Simulation summary

Li2O2 in Cmce, #64 / r²SCAN / formation energy per atom -1.47 eV per atom [expt.: Li2O2 (P63/mmc): formation enthalpy -634.3 kJ/mol (298.15 K)]
In2HgSe2 in P6_3/mmc, #194 / r2SCAN+rVV10 / formation energy per atom -0.47 eV per atom
AlLuLa2 in Cmcm, #63 / r²SCAN / formation energy per atom -0.21 eV per atom
AgRb3Cs2Sb2 in R-3m, #166 / r2SCAN+rVV10 / formation energy per atom -0.53 eV per atom
SbTeCl in Pnma, #62 / r2SCAN+rVV10 / formation energy per atom -0.55 eV per atom
SnTh2Te in Fm-3m, #225 / r²SCAN / formation energy per atom -0.84 eV per atom
FeNi2LiO4 in I4/mmm, #139 / HSE / formation energy per atom -1.70 eV per atom
Sn2InBa in P4/mmm, #123 / r²SCAN / formation energy per atom -0.36 eV per atom
Ti2ZrO3 in P-62m, #189 / r2SCAN+rVV10 / formation energy per atom -2.86 eV per atom
Sn2Co3Si in P6/mmm, #191 / r²SCAN / formation energy per atom 0.10 eV per atom
Tl5MgCa4 in P4/mmm, #123 / r²SCAN / formation energy per atom -0.43 eV per atom
FeMn2LiO6 in R3, #146 / r2SCAN+U / formation energy per atom -1.86 eV per atom
AcAsS in P4mm, #99 / r2SCAN+D4 / formation energy per atom -1.90 eV per atom
PdCuRb2Cl5 in P4/mmm, #123 / HSE / formation energy per atom -1.33 eV per atom
tetragonal WPbO4 / HSE / formation energy per atom -1.89 eV per atom [expt.: formation enthalpy -1121 kJ/mol (298 K, Kubaschewski's thermochemical tables)]
TaO2F in P3_121, #152 / r²SCAN / formation energy per atom -3.28 eV per atom
Bi2MgI2 in R-3m / r²SCAN / formation energy per atom -0.70 eV per atom
Ga3Mo2Zr3B in P6_3/mcm, #193 / r²SCAN / formation energy per atom -0.58 eV per atom
La2Cu in C2/m / GGA-PBEsol / formation energy per atom -0.05 eV per atom
Pd2Mg2Sr in P4/nmm, #129 / r²SCAN / formation energy per atom -0.54 eV per atom
WSnO4 in P2/c, #13 / HSE / formation energy per atom -1.81 eV per atom [expt.: WSnO4 (phase not stated): formation enthalpy -1163 kJ/mol (298 K)]
Sr2AgPI2 in P-3m1 / r2SCAN+rVV10 / formation energy per atom -1.39 eV per atom
BiPO4 in C2, #5 / GGA-PBEsol / formation energy per atom -1.98 eV per atom [expt.: BiPO4 (monoclinic, P21/c): formation enthalpy -1173 kJ/mol]
BiSbOS2 in P4/nmm / r2SCAN+rVV10 / formation energy per atom -0.73 eV per atom